DFT results

CoCl2 (space group Fd-3m); DFT-HSE06; theoretical band gap 3.84 eV; vs experiment: CoCl2 (R-3m): optical gap = 3.35 eV (single crystal, charge-transfer absorption edge)
monoclinic ordered CuHgSeI$_{0.5}$Br$_{0.5}$ (space group P2$_1$, No. 4); HSE06+D3; V/N 25.8 Å3/atom
rhombohedral LiFePt$_3$O$_8$ (space group R$\bar{3}$m, No. 166); DFT-r2SCAN; V/N 12.0 Å3/atom
MnSO4 (space group Cmcm); r²SCAN+rVV10; E$_{form}$ -1.77 eV/atom; vs experiment: formation enthalpy = -254.18 kcal/mol, or -1.8371 eV/atom (298 K, calorimetry)
tetragonal LiNiCoO$_4$ (space group P4$_1$22, No. 91); r²SCAN+U; net magnetization 0.00 μB per atom
cubic RbCrCl$_3$ (space group Pm$\bar{3}$m, No. 221); DFT-PBE; V/N 25.2 Å3/atom
tetragonal Na$_2$HgGeSe$_4$ (space group I$\bar{4}$, No. 82); DFT-r2SCAN; theoretical band gap 1.68 eV
monoclinic Li$_2$Ga$_2$O(BO$_3$)$_2$ (space group C2/c, No. 15); DFT-HSE06; V/N 12.1 Å3/atom
orthorhombic Th$_3$NbAlSn$_4$ (space group Cmcm, No. 63); DFT-r2SCAN; mass density 9.10 g/cc; cohesive energy E$_c$ 5.03 eV/atom; density of states at the Fermi level 0.513 per eV per atom
trigonal OsTeBr (space group P$\bar{3}$m1, No. 164); DFT-r2SCAN; E$_{form}$ 0.13 eV/atom
hexagonal Laves phase LaOs$_2$; DFT-r2SCAN; mass density 15.00 g/cc; decomposition energy ΔE$_d$ (compound minus competing phases) 55 meV per atom; cohesive energy E$_c$ 6.78 eV/atom; density of states at the Fermi level 0.95 per eV per atom
tetragonal NiRh$_2$Ir (space group I$\bar{4}$m2, No. 119); DFT-PBEsol; E$_{form}$ 0.02 eV/atom
RbTaS3 (space group Cmc21); DFT-r2SCAN; E$_{form}$ -1.34 eV/atom
monoclinic S$_6$Cl$_2$ (dichlorohexasulfane) (space group C2, No. 5); r²SCAN+D4; V/N 28.4 Å3/atom
trigonal MgZn$_2$As$_2$ (space group P$\bar{3}$m1, No. 164); DFT-HSE06; theoretical min. direct gap 1.60 eV
monoclinic Ni$_2$B$_6$O$_{11}$ (space group C2, No. 5); r²SCAN+U; V/N 8.0 Å3/atom